DFT results

## MnP-type platinum monogermanide
r2SCAN results
volume: 16.4 Å³ per atom
expt.: volume 16.14 Å³/atom (diffraction)

## HfCa₄N₄ in P-1, #2
HSE06 results
volume: 16.8 Å³ per atom

## Al₂₀ScGd₁₁O₄₈ in F222, #22
HSE06 results
calculated band gap: 5.89 eV

## Pt2Cu in C2/m
r2SCAN results
shear modulus: 80 GPa
Young's modulus: 217 GPa

## chromium metaphosphate (CrP₃O₉) in P-6c2, #188, neutral vacancy on the chromium sublattice, under chromium-rich conditions
r2SCAN+U results
formation energy: 12.67 eV

## calcium orthogermanate (Ca₂GeO₄) in Pnma, #62
a search for surface states (r2SCAN) results
calculated reach of empty surface states into the gap: 0.38 eV
calculated reach of filled surface states into the gap: 0.12 eV
calculated part of the gap that surface states fill: 0.50 eV

## BeMgTe₂ in I-42d, #122, neutral vacancy on the tellurium sublattice
r2SCAN+rVV10 results
change of the net moment by a vacancy: 0.00 μB

## CuPt₂Zr in Pmmn, #59, (0 0 1)-oriented surface
RPBE results
remark: on (001), O next to Zr, H to Pt and Zr
barrier to splitting gaseous H2O in RPBE: 0.49 eV
barrier to splitting adsorbed H2O in RPBE: 0.72 eV
transition-state energy for splitting H2O in RPBE: 0.488 eV
energy of H2O's fragments side by side in RPBE: -0.31 eV

## La₄SeS₂ in R-3m, #166
r2SCAN results
net magnetic moment: 0.00 μB per atom

## Al₄Au₄Sr₃ in I-43m, #217
PBEsol results
bulk modulus: 69 GPa

## TlAgTe2 in P4/nmm
r2SCAN+rVV10 results
density: 8.02 g/cm³
energy above competing phases: -4 meV/atom
cohesive energy: 2.82 eV/atom
states at Fermi level: 0.41 per eV per atom

## Na₄SeS in P4/mmm, #123
r2SCAN+rVV10 results
net magnetic moment: 0.00 μB per atom

## LiRbHPO₃ in C2, #5
r2SCAN+rVV10 results
net magnetic moment: 0.00 μB per atom

## gadolinium tantalate (GdTaO₄) in P2/c, #13, (0 1 0)-oriented surface
r2SCAN+rVV10 results
semilocal electron affinity: 3.28 eV
semilocal ionisation energy: 7.78 eV

## Zr₇AgO₁₆ in P1, #1
PBE0 results
calculated least direct gap: 3.10 eV
density: 6.12 g/cm³
energy above competing phases: 139 meV/atom

## AlSr₃As₃ in Cmce, #64
r2SCAN results
remark: another defect is cheaper
energy of the cheapest swap of two unlike atoms: 3.40 eV

## CsAsBr₄ in P2₁/c, #14
HSE06 results
calculated band gap: 3.58 eV

## T′-lanthanum cuprate in I4/mmm, #139
r2SCAN results
formation energy: -2.84 eV per atom

## CaYBiSe4 in Pnma
HSE06 results
calculated least direct gap: 2.45 eV
density: 5.62 g/cm³
energy above competing phases: 27 meV/atom

## Li4Cu3Ni3Te2O16 in R32, neutral O vacancy
r2SCAN results
change of the net moment by a vacancy: -2.02 μB

## CuIn31P32 in P-43m
r2SCAN+rVV10 results
formation energy: -0.32 eV per atom

## HgCaO₂ in R-3m, #166
r2SCAN results
net magnetic moment: 0.00 μB per atom

## NbTi₂C₃ in Pnma, #62, dilute-limit S incorporation
r2SCAN results
heat of solution of S on C's site: -0.99 eV
heat of solution of S on C's site at saturation: 1.40 eV
change of volume by one atom of S on C's site: 9.5 Å³

## chalcopyrite silver gallium selenide
an optimally tuned hybrid (PBE-based) results
tuned share of exact exchange at short range: 30.7 %
spread of the Wannier function that it's tuned on: 2.44 Å²

## Er2FeSi2 in C2/m
r2SCAN results
shear modulus: 72 GPa
Young's modulus: 174 GPa

## Zn₂₃Zr₆Si in Fm-3m, #225
r2SCAN results
net magnetic moment: 0.00 μB per atom

## GaGe2Sb in I-42d, interstitial Ga
the study of a defect (r2SCAN+rVV10, against HSE06's band edges) results
defect's formation energy in mid-gap, under the growth that favours it: 1.99 eV
interstitial's formation energy in mid-gap, from its element: 1.99 eV

## AgCu in P4/mmm, #123
r2SCAN results
density: 9.88 g/cm³
energy above competing phases: 123 meV/atom
cohesive energy: 3.26 eV/atom
states at Fermi level: 0.27 per eV per atom
expt.: AgCu (amorphous): density 9.75 g/cm³ (metallic glass)

## SnGe₄Te₄S in R3m, #160, (0001)-oriented surface
r2SCAN+rVV10 results
remark: may be polar
surface energy: 0.43 J/m²

## Ba3Au4Ga4 in Immm
r2SCAN results
bulk modulus: 55 GPa

## CuAu6Al2 in Fmmm, (010) surface
r2SCAN+rVV10 results
work function: 4.80 eV

## HfVIr in Cmcm, (100) surface
r2SCAN results
work function: 4.20 eV